DFT results

Experimentally, MnSO4 (Cmcm) has a = 5.267, b = 8.046, c = 6.848 Å (diffraction, on the paper's own axes). Within r²SCAN+rVV10, MnSO4 (space group Cmcm) is found to have a lattice constant a of 5.287 Å, a lattice constant b of 7.990 Å and a lattice constant c of 6.705 Å. When OsAs2 (Pnnm) is measured, a = 5.406, b = 6.175, c = 2.994 Å (298 K, diffraction, on the paper's own axes). omeiite (OsAs2) (space group Pnnm) was studied in OFR2, where its lattice constant a equals 5.413 Å, its lattice constant b equals 6.191 Å and its lattice constant c equals 3.025 Å. Within RPBE, Sr(OH)2 (space group Pnma) (remark: it relaxed far from the starting structure) is found to have a lattice constant a of 12.836 Å, a lattice constant b of 3.946 Å and a lattice constant c of 5.935 Å. When RbCuZrS3 (Cmcm) is measured, a = 3.76 Å (single crystal, 293 K, single-crystal X-ray diffraction, on the paper's own axes). RbCuZrS3 (space group Cmcm) was studied in MS2, where its lattice constant a equals 3.749 Å, its lattice constant b equals 14.756 Å and its lattice constant c equals 9.759 Å. In experiments on Sc2Co (I4/mcm), a = 6.375, c = 5.616 Å (CuAl2 type). Within BEEF-vdW, Sc2Co (space group I4/mcm) is found to have a lattice constant a of 6.303 Å and a lattice constant c of 5.637 Å. In the lab, CaO (Fm-3m) shows a = 4.811 Å. rock-salt CaO (space group Fm-3m) was studied in DFT-HSE06, where its lattice constant a equals 4.799 Å. When K4Si23 (Pm-3n) is measured, a = 10.275 Å (clathrate I). K4Si23 clathrate was studied in DFT-r2SCAN, where its lattice constant a equals 10.285 Å. Experiment gives Nb3Ge (Pm-3n) a = 5.17 Å (A15, prepared from the melt, probably Ge-deficient). Within MS2, A15 Nb3Ge is found to have a lattice constant a of 5.120 Å. When Ag2CrO4 (Pnma) is measured, a = 10.063, b = 7.029, c = 5.54 Å (on the paper's own axes). orthorhombic Ag2CrO4 was studied in r²SCAN+D4, where its lattice constant a equals 9.979 Å, its lattice constant b equals 6.923 Å and its lattice constant c equals 5.458 Å. Measurements on PrNi (Cmcm) find a = 3.831, b = 10.543, c = 4.369 Å (diffraction, on the paper's own axes). PrNi (space group Cmcm) was studied in MS2, where its lattice constant a equals 3.802 Å, its lattice constant b equals 10.538 Å and its lattice constant c equals 4.258 Å. Experiment gives Mn2ZnAs2 (P-3m1) a = 4.099, c = 6.572 Å (diffraction). Mn2ZnAs2 (space group P-3m1) was studied in rev-vdW-DF2, where its lattice constant a equals 3.909 Å and its lattice constant c equals 6.641 Å. Measurements on SrSO4 (Pnma) find a = 8.36, b = 5.352, c = 6.858 Å (diffraction, on the paper's own axes). celestine (SrSO4) was studied in DFT-r2SCAN, where its lattice constant a equals 8.361 Å, its lattice constant b equals 5.353 Å and its lattice constant c equals 6.884 Å. Experiment gives ZrI3 (Pmmn) a = 6.679, b = 12.594, c = 7.292 Å (293 K, diffraction, on the paper's own axes). ZrI3 (space group Pmmn) was studied in DFT-HSE06, where its lattice constant a equals 6.706 Å, its lattice constant b equals 13.702 Å and its lattice constant c equals 7.987 Å. Measurements on LaAlO3 (R-3c) find a = 5.365, c = 13.111 Å (neutron powder diffraction). Within r²SCAN+rVV10, rhombohedral LaAlO3 (space group R-3c) is found to have a lattice constant a of 5.354 Å and a lattice constant c of 13.078 Å. Measurements on As2S3 (P21/c) find a = 4.263, b = 9.606, c = 12.184 Å (monoclinic alpha (orpiment), 300 K, P21/c setting, synchrotron powder XRD, on the paper's own axes). Within DFT-PBEsol, orpiment (As2S3) (space group P21/c) is found to have a lattice constant a of 4.052 Å, a lattice constant b of 9.502 Å, a lattice constant c of 12.159 Å and a cell angle β of 108.98 degrees. As measured, Cd3As2 (I41/acd) has a = 12.633, c = 25.427 Å (100 K, diffraction). alpha-Cd3As2 (space group I41/acd) was studied in r²SCAN+D3, where its lattice constant a equals 12.635 Å and its lattice constant c equals 25.485 Å. As measured, MgNb2O6 (Pbcn) has a = 14.188, b = 5.7, c = 5.033 Å (diffraction, on the paper's own axes). Within PBE+D3, columbite MgNb2O6 is found to have a lattice constant a of 14.228 Å, a lattice constant b of 5.733 Å and a lattice constant c of 5.035 Å. In experiments on TiPd (Pmma), a = 4.55 Å (powder, X-ray diffraction, on the paper's own axes). B19 TiPd was studied in SCAN, where its lattice constant a equals 4.545 Å, its lattice constant b equals 2.780 Å and its lattice constant c equals 4.839 Å. In experiments on NaIn(TeO3)2 (Pbca), a = 8.265, b = 13.568, c = 10.673 Å (298 K, diffraction, on the paper's own axes). Within DFT-HSE06, NaIn(TeO3)2 (space group Pbca) is found to have a lattice constant a of 8.347 Å, a lattice constant b of 13.669 Å and a lattice constant c of 10.664 Å. When InP (F-43m) is measured, a = 5.87 Å (300 K). Within DFT-HSE06, zinc-blende InP (space group F-43m) is found to have a lattice constant a of 5.903 Å. Experimentally, FePt3 (Pm-3m) has a = 3.88 Å (L1_2). Within DFT-r2SCAN, isoferroplatinum (FePt3) is found to have a lattice constant a of 3.884 Å. In experiments on Mn2Mo3O8 (P63mc), a = 5.8, c = 10.242 Å (single crystal, single-crystal X-ray diffraction). Within DFT-r2SCAN, Mn2Mo3O8 (space group P63mc) is found to have a lattice constant a of 5.783 Å and a lattice constant c of 10.233 Å. Measurements on Cs2TlAgBr6 (Fm-3m) find a = 11.08 Å. double perovskite Cs2TlAgBr6 was studied in rev-vdW-DF2, where its lattice constant a equals 11.121 Å. Measurements on Bi4Si3O12 (I-43d) find a = 10.3 Å (eulytite, neutron diffraction). Within RPBE, eulytite (Bi4Si3O12) is found to have a lattice constant a of 10.634 Å. Measurements on NaInO2 (R-3m) find a = 3.235 Å (rhombohedral delafossite, hexagonal setting). Within LAK, NaInO2 (space group R-3m) is found to have a lattice constant a of 3.268 Å and a lattice constant c of 16.264 Å. When Cs2ZnGe3Se8 (P212121) is measured, a = 7.576, b = 12.619, c = 17.654 Å (293 K, diffraction, on the paper's own axes). Within r²SCAN+D3, Cs2ZnGe3Se8 (space group P212121) is found to have a lattice constant a of 7.587 Å, a lattice constant b of 12.577 Å and a lattice constant c of 17.687 Å. As measured, NaI (Fm-3m) has a = 6.473 Å (rocksalt, 298 K). Within rev-vdW-DF2, NaCl-type NaI is found to have a lattice constant a of 6.442 Å. Experiment gives Na2In2GeS6 (Cc) a = 12.165, b = 7.821, c = 12.236 Å (single crystal, 293 K, single-crystal X-ray diffraction, on the paper's own axes). Within RPBE, Na2In2GeS6 (space group Cc) is found to have a lattice constant a of 12.489 Å, a lattice constant b of 8.230 Å, a lattice constant c of 12.771 Å and a cell angle β of 107.96 degrees. Experimentally, WB2 (P63/mmc) has a = 2.983, c = 13.879 Å (hexagonal). Within AM05, hP12-WB2 (space group P63/mmc) is found to have a lattice constant a of 2.998 Å and a lattice constant c of 13.902 Å. Within BLYP, CaTiSiO5 (space group C2/c) is found to have a lattice constant a of 6.741 Å, a lattice constant b of 8.819 Å, a lattice constant c of 7.187 Å and a cell angle β of 114.35 degrees. When NbAu2 (P6/mmm) is measured, a = 4.63, c = 2.73 Å (diffraction). NbAu2 (space group P6/mmm) was studied in vdW-DF2, where its lattice constant a equals 4.847 Å and its lattice constant c equals 2.847 Å. As measured, IrO2 (P42/mnm) has a = 4.49, c = 3.14 Å (rutile). Within SCAN, IrO2 (space group P42/mnm) is found to have a lattice constant a of 4.479 Å and a lattice constant c of 3.156 Å.